Within WC, a film, in (110) orientation, of GaN (roughly 8 angstroms thick) is found to have a calculated min. direct gap of 1.564 eV.
orthorhombic WMoTe₄ [#59] was studied in DFT-r2SCAN, where its calculated min. direct gap equals 0.929 eV.
Within DFT-PBE, trigonal ScInAlN₃ [#156] is found to have a calculated min. direct gap of 2.284 eV.
A sheet of BeCl2 [P-3m1] (4 layers) was studied in rSCAN, where its calculated min. direct gap equals 6.849 eV.
A 2D sheet of triclinic Re₃Te₂Se₂Br [#2] (2L) was studied in PBE+D3(BJ), where its calculated min. direct gap equals 0.861 eV.
a (11-20)-oriented rhombohedral B₂AsSb surface [#160] (7.0 Å thick layer) was studied in DFT-HSE06, where its calculated min. direct gap equals 1.530 eV.
A 2D sheet of CdI2-type PtSe₂ (1 ML) was studied in rev-vdW-DF2, where its calculated min. direct gap equals 1.569 eV.
Measurements on bulk AlAs (F-43m) find a smallest direct gap of 3.01 eV (300 K). Within HSE06@PBE, a (10-10)-oriented wurtzite AlAs surface (10.5 Å thick layer) is found to have a calculated min. direct gap of 2.362 eV.
a (110)-oriented orthorhombic Cs₂PtH₃F₃ surface [#42] (9.3 Å thick layer) was studied in DFT-HSE06, where its calculated min. direct gap equals 3.924 eV.
monoclinic GeSnO₄ [#14] was studied in r2SCAN+D3(BJ)-ATM, where its calculated min. direct gap equals 1.411 eV.
Within DFT-r2SCAN, a (010)-oriented orthorhombic MgCd₂Zn₂Te₅ surface [#44] (8.9 Å thick layer) is found to have a calculated min. direct gap of 2.161 eV.
Experiment gives CdSe (F-43m) a band gap of 1.7 eV (sphalerite, 300 K, direct). Within DFT-r2SCAN, sphalerite-type CdSe is found to have a calculated min. direct gap of 1.040 eV.
Within DFT-PBE, a (11-20)-oriented rhombohedral Al₂CS surface [#160] (6.9 Å thick layer) is found to have a calculated min. direct gap of 1.164 eV.
In experiments on bulk GeP (C2/m), the band gap is 0.9 eV. A 2D sheet of monoclinic GeP [#12] (1 ML) was studied in DFT-HSE06 (remark: doubtful: the result may owe much to the strain of another method's geometry), where its calculated min. direct gap equals 2.275 eV.
Within DFT-PBE, a (001)-oriented monoclinic ScLuO₃ surface [#12] (11.7 Å thick layer) is found to have a calculated min. direct gap of 3.963 eV.
a (111)-oriented cubic Na₂O surface [#225] (19.2 Å thick layer) was studied in DFT (LDA), where its calculated min. direct gap equals 1.721 eV.
hexagonal Sb₂Ge₃O₉ [#176] was studied in PBEsol+D3(BJ), where its calculated min. direct gap equals 3.335 eV.
monoclinic YAl₂N₃ [#11] was studied in AM05, where its calculated min. direct gap equals 1.434 eV.
Within DFT-PBEsol, a (11-20)-oriented rhombohedral PbCdSSe surface [#160] (6.3 Å thick layer) is found to have a calculated min. direct gap of 1.751 eV.
Measurements on HgS (F-43m) find an optical gap of 0.54 eV (film, absorption edge from transmission and reflection). beta-HgS [#216] was studied in DFT-HSE06, where its calculated min. direct gap equals 0.386 eV.
Measurements on GaAlO3 (alloy, R-3c) find a band gap of 6.45 eV (film, XPS energy-loss onset). a (11-20)-oriented rhombohedral GaAlO₃ surface [#148] (7.3 Å thick layer) was studied in DFT-PBEsol, where its calculated min. direct gap equals 2.354 eV.
Experimentally, bulk SnO (P4/nmm) has a smallest direct gap of 2.27 eV. Within DFT (LDA), a 2D sheet of romarchite (SnO) (1 ML) is found to have a calculated min. direct gap of 3.075 eV.
MoSSe [Cm] was studied in DFT (LDA), where its calculated min. direct gap equals 1.319 eV.
Within HSE06+D3(BJ), a (100)-oriented orthorhombic SnSiO₄ surface [#31] (6.0 Å thick layer) (remark: doubtful: the cells may differ in a second way, such as a distortion that only some of them made, so their differences needn't come from the stated change) is found to have a calculated min. direct gap of 2.853 eV.